KSrCrF6 (P63) / r²SCAN+U / volume 14 A^3/atom
Sc6ZnGa (P-6m2) / r2SCAN / volume 21 A^3/atom
P3N3Br6Cl2 (Cm) / r²SCAN+D4 / volume 28 A^3/atom
LiScSiO4 (Cmcm) / r2SCAN / volume 10 A^3/atom; vs experiment: LiScSiO4 (Pnma): volume = 10.70 Å³/atom (diffraction)
Ca3Cu3Ge4 (Cmcm) / r2SCAN / volume 20 A^3/atom
CsCo2F6 (Fd-3m) / r2SCAN / volume 15 A^3/atom
Ta2WB5 (Cmcm) / PBE / volume 10 A^3/atom
Mn2CrF6 (P4_2/mnm) / r²SCAN+U / volume 13 A^3/atom
LaIr5 (P6/mmm) / r2SCAN / volume 18 A^3/atom; vs experiment: volume = 17.63 Å³/atom (diffraction)
Ta4Ir7Si6 (Im-3m), without spin polarization / PBE / volume 15 A^3/atom
LuAlO3 (LuAP) (P6_3/mmc) / HSE06 / volume 11 A^3/atom
KAlSi3O8 (P3) / r2SCAN / volume 15 A^3/atom
BaSc2OF6 (Cmcm) / r2SCAN / volume 14 A^3/atom
TlGaSe2 (thallium gallium diselenide) (I4/mcm) / HSEsol / volume 25 A^3/atom; vs experiment: volume = 26.01 Å³/atom (diffraction)
Au2HfCl4F2 (Fmmm) / r²SCAN+rVV10 / volume 24 A^3/atom
LaNiSb (P6_3/mmc), without spin polarization / r2SCAN / volume 24 A^3/atom
Li7CuFe2O10 (P-1) / r²SCAN+U / volume 8 A^3/atom
BaCu2O3 (I4_1/amd) / r²SCAN+rVV10 / volume 15 A^3/atom
MnNi4In (P4/mmm) / r2SCAN / volume 12 A^3/atom
TiMo4B15 (R3m) / PBE / volume 8 A^3/atom
KAuHfTe3 (Cmcm) / r2SCAN / volume 30 A^3/atom
K2NiF4-type Rb2NiF4 / r²SCAN+U / volume 16 A^3/atom
C38-type manganese aluminum germanide / LDA / volume 14 A^3/atom; vs experiment: volume = 15.15 Å³/atom (diffraction)
LiRh2Si2 (P4/mbm) / r2SCAN / volume 13 A^3/atom
CuFe3O6 (R-3) / r2SCAN / volume 10 A^3/atom
Lu2Au2Al (Immm) / r2SCAN / volume 21 A^3/atom
PrMgPb6 (Fm-3m) / r2SCAN / volume 29 A^3/atom
Sr3CaMg2As4 (Cm) / r²SCAN+rVV10 / volume 27 A^3/atom
EuSc3O5 (Cmcm) / r2SCAN / volume 12 A^3/atom
ScAlCO (P63mc) / r²SCAN+D4 / volume 12 A^3/atom; vs experiment: ScAlCO (R-3m): volume = 11.55 Å³/atom (293 K, diffraction)
GdCu2NiO6 (P-1) / r2SCAN / volume 13 A^3/atom
Ba2SrIrO6 (C2/m) / PBE / volume 16 A^3/atom; vs experiment: Ba2SrIrO6 (R-3m): volume = 15.63 Å³/atom (298 K, diffraction)